compound; symmetry; system; functional; remark; calculated electronic band gap [eV]; experiment
WTeSe; P-3m1; -; HSE; -; 0.84; -
magnesium aluminate spinel; Fd-3m; -; DD-RSH-CAM; -; 9.32; -
Cu9Be4AuSi4B2S20; I-4; -; r²SCAN; -; 2.14; -
potassium sodium aluminum arsenide (KNa5AlAs3); P-1; -; HSE; -; 1.37; -
calcium platinum phosphide (Ca3PtP2); Pnma; -; HSE; -; 0.43; -
cesium palladium carbide (Cs2PdC2); P-3m1; -; HSE; -; 2.59; -
dysprosium lutetium lead boride (Dy2LuPbB); P4/mmm; -; r²SCAN; 4f levels left out; 0.00; -
CaAs2O6; P-31m; -; HSE; -; 5.71; -
bismuth tin telluride (Bi2SnTe4); R-3m; -; HSE; without spin-orbit coupling; 0.83; -
indium gallium phosphide (In3GaP4); I-42m; -; HSE; -; 1.62; In0.75Ga0.25P (P63mc): band gap 1.6 eV (nanostructure, 10 K, photoluminescence assigned to band-to-band emission)
BaAl9Bi2Sb7Te; R3m; -; r2SCANh; -; 1.41; -
half-Heusler YNiBi; F-43m; -; r²SCAN; -; 0.31; -
α-SnSe; Pnma; -; HSE; -; 0.53; band gap 0.89 eV (orthorhombic (GeS-type, Pnma), single crystal, 300 K, optical absorption)
Rb2ZnAlAs2I; I-4m2; -; r2SCANh; -; 1.36; -
WB3As5; P6_3mc; -; HSE; -; 0.70; -
LaDyTi2O5S2; I4mm; -; HSE; 4f levels left out; 1.87; -
Li-Zn-Ga compound LiZnGa; P6_3/mmc; -; r²SCAN; -; 0.00; -
gallium arsenate; I4_1md; -; HSE; -; 2.39; -
scandium zinc boride (Sc3ZnB5); Cmcm; -; GGA-PBEsol; -; 0.00; -
lithium thallium cobalt fluoride (LiTl2CoF6); Fm-3m; -; HSE; -; 1.95; -
face-centered cubic cadmium; -; spin-unpolarized; r²SCAN; -; 0.00; Cd (P63/mmc): band gap 0 eV (a metal, no gap)
Be2GeO4; Pc; -; HSE; -; 6.01; -
Se8S; C2; -; HSE; -; 1.84; -
KCaH3; Pnma; -; r²SCAN; -; 3.82; -